Computed values

hexagonal beta-CuCNS by DD-PBE0 -> computed largest E$_g$ near the Fermi energy 3.480 eV, computed energy of the lowest unoccupied state relative to the highest occupied state 3.480 eV; vs experiment: band gap = 3.6 eV
Sn4S3Se4Te in Pm by PBEsol0 -> computed largest E$_g$ near the Fermi energy 0.845 eV, computed energy of the lowest unoccupied state relative to the highest occupied state 0.845 eV
Al$_8$P$_3$As$_4$Sb in Pm, neutral missing Sb atom (VSb), 64-atom cell by HSE06 -> computed largest E$_g$ near the Fermi energy 0.703 eV, computed energy of the lowest unoccupied state relative to the highest occupied state 0.575 eV, total magnetic moment per cell 1 μ_B, largest on-site spin moment 0.092 μ_B
orthorhombic FrTl3I4 in Cmmm, orthorhombic, Zn_Tl center (site 1 of 2), 1 in 12 by r2SCAN -> computed largest E$_g$ near the Fermi energy 1.583 eV, computed energy of the lowest unoccupied state relative to the highest occupied state 0.664 eV
MoV$_2$TiO$_{10}$ in P4 by LC-ωPBE -> computed largest E$_g$ near the Fermi energy 7.959 eV, computed energy of the lowest unoccupied state relative to the highest occupied state 7.959 eV
Cu$_2$BeCl$_4$ in I$\bar{4}$2m by PBE0 -> computed largest E$_g$ near the Fermi energy 4.785 eV, computed energy of the lowest unoccupied state relative to the highest occupied state 4.785 eV
K2NaCrF6 in Fm-3m, neutral F interstitial, 30-atom cell by HSE06 (remark: doubtful) -> computed largest E$_g$ near the Fermi energy 3.211 eV
TlO$_4$Br in Pnma by TPSS -> computed largest E$_g$ near the Fermi energy 3.237 eV, computed energy of the lowest unoccupied state relative to the highest occupied state 3.237 eV
cadmium sulphide in Cm, In at the Cd position (InCd) (site 6 of 6), 1 in 18 by LDA -> computed largest E$_g$ near the Fermi energy 0.784 eV, computed energy of the lowest unoccupied state relative to the highest occupied state 0.000 eV; vs experiment: undoped CdS (phase not stated): band gap = 2.42 eV (direct, bulk)
VHfBr$_6$ in P$\bar{3}$1m, neutral Li in an interstitial position (Li$_\text{i}$), 24-atom cell by HSE06+D3(BJ) -> computed largest E$_g$ near the Fermi energy 1.590 eV, total magnetic moment per cell 8 μ_B, largest on-site spin moment 2.526 μ_B
TiInTl$_2$Cl$_6$ in R$\bar{3}$, S at the Cl position (SCl), 1 in 18 by HSE06 (remark: doubtful) -> computed largest E$_g$ near the Fermi energy 2.218 eV
ordered In$_{0.5}$Ga$_{0.5}$P in Cm, neutral In interstitial (In$_\text{i}$), 32-atom cell by r2SCAN+SOC -> computed largest E$_g$ near the Fermi energy 1.161 eV, computed energy of the lowest unoccupied state relative to the highest occupied state 0.000 eV; vs experiment: undoped In0.5Ga0.5P (alloy, F-43m): band gap = 1.9 eV (295 K)
Na2LiTlCl6 in R3 by DD-r2SCANH (remark: doubtful) -> computed largest E$_g$ near the Fermi energy 5.587 eV
Fr$_3$TeSe in P3 by r2SCAN -> computed largest E$_g$ near the Fermi energy 1.417 eV, computed energy of the lowest unoccupied state relative to the highest occupied state 1.417 eV
Ca$_4$PAsBr$_2$ in P2/m, neutral Br-on-P antisite (BrP), 32-atom cell by HLE16 -> computed largest E$_g$ near the Fermi energy 2.103 eV, computed energy of the lowest unoccupied state relative to the highest occupied state 0.000 eV
ZnCu$_2$SiSe$_2$Te$_2$ in Fmm2 by PBE0 -> computed largest E$_g$ near the Fermi energy 1.536 eV, computed energy of the lowest unoccupied state relative to the highest occupied state 1.536 eV
ferroelectric LiNbO3 in R3c, Al substituting for Li, 1 in 8 by PBEsol (remark: doubtful: the cell isn't fully relaxed) -> computed largest E$_g$ near the Fermi energy 3.180 eV, computed energy of the lowest unoccupied state relative to the highest occupied state 0.000 eV; vs experiment: undoped LiNbO3 (R3c): optical gap = 3.8 eV (single crystal, approximate, absorption edge at 330 nm)
Mg2BiAsO6 in Cmcm, P substituting for O (3-fold site), 8.33% P by PBEsol (remark: doubtful: the k-mesh, or the interpolation on it, may be too coarse) -> computed largest E$_g$ near the Fermi energy 1.282 eV, computed energy of the lowest unoccupied state relative to the highest occupied state 0.000 eV
Al$_7$InAs$_7$Sb in Cm, neutral missing As atom (VAs) (site 3 of 7), 48-atom cell by HSE06 -> computed largest E$_g$ near the Fermi energy 0.798 eV, computed energy of the lowest unoccupied state relative to the highest occupied state 0.000 eV
Lu$_2$CaO$_4$ in Fd$\bar{3}$m, neutral missing Lu atom (VLu), 28-atom cell by HSE06 -> computed largest E$_g$ near the Fermi energy 3.711 eV, computed energy of the lowest unoccupied state relative to the highest occupied state 0.000 eV, total magnetic moment per cell 3 μ_B, largest on-site spin moment 0.510 μ_B
Ba2La2ZnW2O12 in R-3 by BEEF-vdW -> computed largest E$_g$ near the Fermi energy 3.337 eV, computed energy of the lowest unoccupied state relative to the highest occupied state 3.337 eV; vs experiment: band gap = 3.75 eV (powder, diffuse reflectance)
AgAlTe2 in I-42d, Co substituting for Al, 1 in 8 by HSE06 (remark: doubtful: the step to a band edge, which was taken from another method's bands, may not hold here) -> computed largest E$_g$ near the Fermi energy 1.501 eV; vs experiment: undoped AgAlTe2 (I-42d): band gap = 2.27 eV (300 K, room-temperature measurement quoted from Tell et al.)
potassium dichloroiodate(I) in P6$_3$/mmc, Na at the K position (NaK), 1 in 8 by DSH -> computed largest E$_g$ near the Fermi energy 4.993 eV, computed energy of the lowest unoccupied state relative to the highest occupied state 4.993 eV
Li3NbO4 in I-43m, P substituting for O (next to 3 Li and 3 Nb), 1 in 16 by r2SCAN -> computed largest E$_g$ near the Fermi energy 1.702 eV, computed energy of the lowest unoccupied state relative to the highest occupied state 0.641 eV
cubic STO in Pm$\bar{3}$m by HSE06 -> computed largest E$_g$ near the Fermi energy 3.313 eV, computed energy of the lowest unoccupied state relative to the highest occupied state 3.313 eV; vs experiment: band gap = 3.2 eV (bulk)
chalcopyrite zinc tin phosphide in I$\bar{4}$2d, Te at the Zn position (TeZn), 10% Te by LDA -> computed largest E$_g$ near the Fermi energy 0.485 eV, computed energy of the lowest unoccupied state relative to the highest occupied state 0.485 eV; vs experiment: undoped ZnSnP2 (I-42d): band gap = 1.66 eV (298 K, direct)
WYN$_3$ in R3c, neutral missing Y atom (VY), 40-atom cell by DD-r2SCANH -> computed largest E$_g$ near the Fermi energy 1.381 eV, computed energy of the lowest unoccupied state relative to the highest occupied state 0.584 eV, total magnetic moment per cell 3 μ_B, largest on-site spin moment 0.506 μ_B
Ga$_2$SSe$_2$ in Imm2, neutral missing Ga atom (VGa), 45-atom cell by HSE06 (remark: doubtful) -> computed largest E$_g$ near the Fermi energy 1.073 eV
ordered PtSe$_{1.5}$Te$_{0.5}$, neutral missing Pt atom (VPt) (next to 5 Se and 1 Te) in a sheet, 24-atom cell by HSE06+D3(BJ) -> computed largest E$_g$ near the Fermi energy 0.203 eV, computed energy of the lowest unoccupied state relative to the highest occupied state 0.000 eV
cubic barium disilicide by HSE06 -> computed largest E$_g$ near the Fermi energy 0.391 eV, computed energy of the lowest unoccupied state relative to the highest occupied state 0.391 eV; vs experiment: BaSi2 (Pnma): band gap = 1.24 eV (diffuse reflectance)
MnK$_2$Se$_2$ in Ibam, neutral missing K atom (VK), 30-atom cell by r2SCAN (remark: not the ground state) -> computed largest E$_g$ near the Fermi energy 1.781 eV, computed energy of the lowest unoccupied state relative to the highest occupied state 0.000 eV
alpha-PbO2 in Pbcn by HSE06 -> computed largest E$_g$ near the Fermi energy 0.332 eV, computed energy of the lowest unoccupied state relative to the highest occupied state 0.332 eV; vs experiment: PbO2 (β, P42/mnm): optical gap = 1.7 eV